DFT results

manganese germanium phosphide chalcopyrite
functional: HSE06+D3
theoretical direct band gap: 2.33 eV
mass density: 3.89 g cm⁻³

PtGa2MoO6 in Cmmm
functional: HSE
theoretical direct band gap: 0.84 eV
mass density: 8.33 g cm⁻³

Ag3NbSe3S in R3m, no. 160
functional: HSE
theoretical direct band gap: 2.64 eV

YSeF (yttrium selenide fluoride) in Cmcm, no. 63
functional: r2SCANh
theoretical direct band gap: 3.86 eV
mass density: 4.73 g cm⁻³
energy relative to the most stable decomposition products: 12 meV per atom

Li6NI3 in I4/m, no. 87
functional: HSE
theoretical direct band gap: 3.73 eV

C4O2N4S2 in P-1, no. 2
functional: r2SCAN+D4
theoretical direct band gap: 2.66 eV

Ag2HfF6 in P-3m1
functional: HSE
theoretical direct band gap: 4.49 eV
mass density: 5.98 g cm⁻³
energy relative to the most stable decomposition products: 66 meV per atom

GaAlO3 in R-3, no. 148
functional: HSE
theoretical direct band gap: 6.18 eV
experiment: GaAlO3 (alloy, R-3c): band gap 6.45 eV (film, XPS energy-loss onset)

Sr2HfZrO6 in I4/m
functional: HSE
theoretical direct band gap: 5.51 eV

BaSr2Hf2O7 in I4/mmm, no. 139
functional: r2SCANh
theoretical direct band gap: 5.19 eV
theoretical band-gap energy (incl. SOC): 5.01 eV
mass density: 7.25 g cm⁻³
energy relative to the most stable decomposition products: 13 meV per atom

Cs2LiFeF6 in P-3m1, no. 164
functional: r2SCAN+U
theoretical direct band gap: 3.90 eV

marcasite-type iron diselenide in Pnnm, no. 58
functional: r²SCAN
theoretical direct band gap: 1.31 eV

PbGeTeO6 in P312, no. 149
functional: r²SCAN
theoretical direct band gap: 3.08 eV

Be5BCN3 in P-6m2, no. 187
functional: HSE
theoretical direct band gap: 4.13 eV
mass density: 2.70 g cm⁻³

NaCuSc2S4 in R3m, no. 160
functional: HSE
theoretical direct band gap: 2.52 eV

NaMnTe2 in I212121, no. 24
functional: r²SCAN
theoretical direct band gap: 0.13 eV
theoretical band-gap energy (incl. SOC): 0.00 eV